Calculated properties

- AlCuZr (Imma): HSE volume 16.4 Å^3/atom
- calcium digermanide (CaGe₂) (P4₂/mnm): GGA-PBEsol volume 31.1 Å^3/atom
- Al₄PNSb₂ (I-42m): GGA-PBEsol volume 20.8 Å^3/atom
- Mg₅PbSe₄Te₂ (P3m1): GGA-PBEsol volume 30.3 Å^3/atom
- Cu₂Yb (Fd-3m): GGA-PBEsol volume 15.4 Å^3/atom; vs experiment: Cu2Yb (Imma): volume 18.22 Å³/atom (diffraction)
- BaAgAlF6 (P312), at 1.5 GPa: r²SCAN volume 15.7 Å^3/atom
- Cd5Be3S7Te (Cm): r²SCAN volume 21.7 Å^3/atom
- D022 VPt3 (I4/mmm), spins alternating (101) planes: GGA-PBEsol volume 14.4 Å^3/atom; vs experiment: VPt3 (I4/mmm): volume 14.58 Å³/atom (diffraction)
- Cu3In2Sn3 (R-3m): r²SCAN+rVV10 volume 20.4 Å^3/atom
- Pt2NiAgAl8 (P2/m): GGA-PBEsol volume 14.6 Å^3/atom
- Pd₁₁Zr₉ (I4/m), pressurized to 4 GPa: SevenNet-0 (machine-learned potential) volume 18.2 Å^3/atom
- PdSrS₂O (Cmcm): PET-OMat-S (machine-learned potential) volume 19.2 Å^3/atom
- Ir₈Ru (I4/mmm), +3% uniaxial deformation along [100]: MACE-MPA-0 (machine-learned potential) volume 14.5 Å^3/atom
- Ti₂WCr₃C₆ (C2/m), -3% uniaxial deformation along [010]: BEEF-vdW (remark: doubtful) volume 9.4 Å^3/atom
- In₅Ni (I4/mcm), +0.75% biaxial strain parallel to (001): r²SCAN volume 22.4 Å^3/atom
- PdNiSrGe (P-6m2): r²SCAN volume 20.5 Å^3/atom
- TaGaBa₂O₆ (Fm-3m): GGA-PBEsol volume 13.0 Å^3/atom
- C₁₀H₈Br₂F₂Sb₂Pt (P-1), -1% biaxial strain parallel to (100): HSE06+D3 volume 13.9 Å^3/atom
- C7H5NS5 (P-1): rVV10 volume 13.7 Å^3/atom
- half-Heusler MgCuSb (F-43m), +3% biaxial strain in the (001) plane: PET-OMat-S (machine-learned potential) volume 20.8 Å^3/atom; vs experiment: unstrained MgCuSb (F-43m): volume 19.55 Å³/atom (diffraction)
- GaIr₂Ti (I4/mmm), -2% uniaxial deformation along [001]: r²SCAN volume 14.2 Å^3/atom
- ScPt5As (P4/mmm): r²SCAN volume 16.2 Å^3/atom
- TlLaSeTe (R3m): PET-OMat-S (machine-learned potential) volume 35.6 Å^3/atom
- indium(III) oxide (In₂O₃) (Cmc2₁), -3% biaxial strain parallel to (001): r²SCAN volume 18.5 Å^3/atom; vs experiment: unstrained In2O3 (R-3c): volume 12.61 Å³/atom (diffraction)
- wurtzite cadmium selenide (P6₃mc), +2.4% uniaxial deformation along [1-100]: optB88-vdW volume 30.2 Å^3/atom; vs experiment: unstrained CdSe (P63mc): volume 28.05 Å³/atom (diffraction)
- RuSn₂HfBa₄O₁₂ (R-3m): r²SCAN volume 14.9 Å^3/atom
- AlGaIn₄As₆ (Cm), -0.8% biaxial strain parallel to (001): r²SCAN volume 26.2 Å^3/atom
- bismuthinite (Bi2S3) (Pnma), at 6 GPa: PET-MAD-S 1.6+D3(BJ) (machine-learned potential) volume 22.2 Å^3/atom; vs experiment: Bi2S3 (Pnma) at ambient pressure: volume 25.36 Å³/atom (diffraction)
- InScY₂N₄ (Pmm2): r²SCAN volume 13.4 Å^3/atom
- C8H20Cl4Se2Sn (P21/c), at 1 GPa: r²SCAN+D3(BJ) volume 10.9 Å^3/atom; vs experiment: C8H20Cl4Se2Sn (P21/c) at ambient pressure: volume 11.92 Å³/atom (120 K, diffraction)
- TaNb2N3 (R32): SCAN volume 10.9 Å^3/atom
- Pd₂LaCaSi₄ (Amm2): HSE12 volume 19.0 Å^3/atom